| compound | space group | case | theory | remark | result | lab value |
|---|---|---|---|---|---|---|
| Cd$_4$BeTe$_5$ | Imm2 | neutral tellurium vacancy (next to 1 Be), supercell of 30 atoms | r2SCAN | - | calculated largest energy gap near the Fermi level 1.435 eV; calculated energy gap between occupied and unoccupied states 1.435 eV | - |
| Sn$_3$Ge$_3$Si$_8$ | R3m | - | HSE06 | - | calculated largest energy gap near the Fermi level 0.530 eV; calculated energy gap between occupied and unoccupied states 0.530 eV | - |
| Ga$_5$In$_3$P$_7$As | Pmm2 | neutral indium vacancy (site 1 of 3), supercell of 32 atoms | HSE06 | doubtful: the moment doesn't fit the electron count, so bands are partly filled on this k-mesh | calculated largest energy gap near the Fermi level 0.946 eV; calculated energy gap between occupied and unoccupied states 0.000 eV; cell spin magnetic moment 0.750 μB; highest spin moment of any atom 0.086 μB | - |
| SnSi$_{13}$ | Imm2 | - | HSE06 | - | calculated largest energy gap near the Fermi level 0.707 eV; calculated energy gap between occupied and unoccupied states 0.707 eV | - |
| PbB4O7 | Pmn21 | S substituting for O (site 1 of 4), 1 in 28 | vdW-DF3-opt2 | - | calculated largest energy gap near the Fermi level 3.482 eV; calculated energy gap between occupied and unoccupied states 3.482 eV | - |
| ilmenite SnCdO$_3$ | - | bismuth incorporated on the tin sublattice, 1 of 8 replaced | r2SCAN | - | calculated largest energy gap near the Fermi level 0.827 eV; calculated energy gap between occupied and unoccupied states 0.000 eV | undoped SnCdO3 (ilmenite, R-3): band gap = 3.07 eV |
| cubic Hf$_3$N$_4$ | I$\bar{4}$3d | neutral hydrogen interstitial defect, supercell of 28 atoms | r2SCAN | - | calculated largest energy gap near the Fermi level 1.347 eV; calculated energy gap between occupied and unoccupied states 0.000 eV | undoped Hf3N4 (I-43d): band gap = 1.8 eV (at an unstated temperature, by x-ray absorption and emission) |
| Al$_2$GaIn$_3$Sb$_6$ | Pmm2 | phosphorus incorporated on the antimony sublattice (site 3 of 4), 1 of 24 replaced | PBEsol0 | - | calculated largest energy gap near the Fermi level 1.537 eV; calculated energy gap between occupied and unoccupied states 1.537 eV | - |
| alpha-VBiPbO$_5$ | - | neutral vanadium vacancy, supercell of 32 atoms | HSE06 | - | calculated largest energy gap near the Fermi level 1.654 eV; calculated energy gap between occupied and unoccupied states 1.654 eV; cell spin magnetic moment 1 μB; highest spin moment of any atom 0.437 μB | - |
| CuAu-ordered InCuS$_2$ | - | zinc incorporated on the indium sublattice, x_Zn = 25% | HSE06 | - | calculated largest energy gap near the Fermi level 1.400 eV; calculated energy gap between occupied and unoccupied states 0.000 eV | undoped InCuS2 (chalcopyrite, I-42d): band gap = 1.5 eV |
| cubic K$_2$CsSb | - | selenium incorporated on the antimony sublattice, 1 of 8 replaced | BLYP | - | calculated largest energy gap near the Fermi level 0.822 eV; calculated energy gap between occupied and unoccupied states 0.000 eV | K2CsSb (cubic, Fm-3m): band gap = 1.0 eV (p-type photocathode) |
| wolframite-type MoMgO$_4$ | - | - | TPSSh | - | calculated largest energy gap near the Fermi level 3.447 eV; calculated energy gap between occupied and unoccupied states 3.447 eV | MoMgO4 (C2/m): optical gap = 4.97 eV (the energy at which the edge's Urbach tails converge, from 100 to 500 K, by optical absorption, on a single crystal) |
| akimotoite (MgSiO$_3$) | R$\bar{3}$ | indium incorporated on the silicon sublattice, 1 of 8 replaced | HSE06 | - | calculated largest energy gap near the Fermi level 6.300 eV; calculated energy gap between occupied and unoccupied states 0.000 eV; cell spin magnetic moment 1 μB; highest spin moment of any atom 0.101 μB | undoped MgSiO3 (enstatite, Pbca): band gap = 8.8 eV (300 K, normal-incidence specular reflectance) |
| GaIn$_5$P$_6$ | Cm | neutral indium vacancy (site 3 of 5), supercell of 36 atoms | r2SCAN | - | calculated largest energy gap near the Fermi level 1.052 eV; calculated energy gap between occupied and unoccupied states 0.000 eV | - |
| HgGe$_2$S$_2$ | R$\bar{3}$m | - | HSE06 | - | calculated largest energy gap near the Fermi level 0.617 eV; calculated energy gap between occupied and unoccupied states 0.617 eV | - |
| CdGeP$_2$ chalcopyrite | - | - | DD-RSH-CAM | - | calculated largest energy gap near the Fermi level 1.634 eV; calculated energy gap between occupied and unoccupied states 1.634 eV | band gap = 1.7 eV (single crystal, absorption edge and electroreflectance) |
| BiTeO$_4$ | Cc | neutral tellurium vacancy (3-fold site), supercell of 24 atoms | HISS+SOC | doubtful | calculated largest energy gap near the Fermi level 1.685 eV | - |
| CaP$_2$N$_4$ | Cc | neutral calcium vacancy, supercell of 28 atoms | DD-RSH-CAM | doubtful: the moment doesn't fit the electron count, so bands are partly filled on this k-mesh | calculated largest energy gap near the Fermi level 4.364 eV; calculated energy gap between occupied and unoccupied states 0.000 eV; cell spin magnetic moment 1 μB; highest spin moment of any atom 0.342 μB | - |
| V2CdBr6 | - | neutral Br vacancy (next to 3 V) in a sheet, 27-atom cell | r2SCAN+rVV10 | not the ground state | calculated largest energy gap near the Fermi level 1.563 eV; calculated energy gap between occupied and unoccupied states 1.563 eV | - |
| W$_2$CuSrO$_8$ | P$\bar{1}$ | - | HSE06 | doubtful | calculated largest energy gap near the Fermi level 3.130 eV | - |
| Bi$_2$Si$_2$O$_7$ | C2/m | - | M06-HF | - | calculated largest energy gap near the Fermi level 9.957 eV; calculated energy gap between occupied and unoccupied states 9.957 eV | - |
| AlGa$_7$P$_8$ | R3m | silicon incorporated on the gallium sublattice (site 1 of 7), 1 of 21 replaced | r2SCAN | doubtful: a label or description may not fit the structure that was computed | calculated largest energy gap near the Fermi level 1.579 eV | - |
| Zn$_2$BaB$_2$O$_6$ | P$\bar{1}$ | - | PBEsol+D3 | - | calculated largest energy gap near the Fermi level 3.250 eV; calculated energy gap between occupied and unoccupied states 3.250 eV | - |
| LiH$_3$NI | P2$_1$ | neutral hydrogen vacancy (site 1 of 3), supercell of 24 atoms | TASK | - | calculated largest energy gap near the Fermi level 4.278 eV; calculated energy gap between occupied and unoccupied states 2.470 eV | - |
| MoV$_2$TiO$_{10}$ | P4 | neutral fluorine interstitial defect, supercell of 28 atoms | LC-ωPBE | doubtful | calculated largest energy gap near the Fermi level 6.428 eV | - |
| inverse trirutile WCr$_2$O$_6$ | P4$_2$/mnm | - | LDA+U | not the ground state | calculated largest energy gap near the Fermi level 0.559 eV; calculated energy gap between occupied and unoccupied states 0.559 eV | - |
| NiO | R-3m | - | DD-RSH-CAM | - | calculated largest energy gap near the Fermi level 4.719 eV; calculated energy gap between occupied and unoccupied states 4.719 eV; highest spin moment of any atom 1.802 μB | band gap = 4.0 eV (powder, O K-edge x-ray emission and absorption), ordered moment = 2 μB (rhombohedral, for Ni, neutron diffraction) |
| Mo$_3$WSe$_6$Te$_2$ | Pmm2 | bromine incorporated on the tellurium sublattice, 1 of 4 replaced | HSE06+D3(BJ) | - | calculated largest energy gap near the Fermi level 1.063 eV; calculated energy gap between occupied and unoccupied states 0.000 eV | - |
| SnPb$_2$Br$_6$ | R$\bar{3}$m | - | DD-RSH-CAM | - | calculated largest energy gap near the Fermi level 3.403 eV; calculated energy gap between occupied and unoccupied states 3.403 eV | - |
| InScGe$_2$O$_7$ | C2 | - | r2SCANh | - | calculated largest energy gap near the Fermi level 4.513 eV; calculated energy gap between occupied and unoccupied states 4.513 eV | - |
| cubic CaSiO$_3$ perovskite | - | rhenium incorporated on the silicon sublattice, 1 of 8 replaced | HSE06 | - | calculated largest energy gap near the Fermi level 3.189 eV; calculated energy gap between occupied and unoccupied states 3.189 eV; cell spin magnetic moment 3 μB; highest spin moment of any atom 1.594 μB | - |
| Al$_2$In$_3$N$_5$ | I$\bar{4}$m2 | - | HSE06 | - | calculated largest energy gap near the Fermi level 1.754 eV; calculated energy gap between occupied and unoccupied states 1.754 eV | Al0.40In0.60N (alloy, P63mc): optical gap = 2.3 eV (film, 298 K, apparent gap, high residual carrier concentration, optical transmittance) |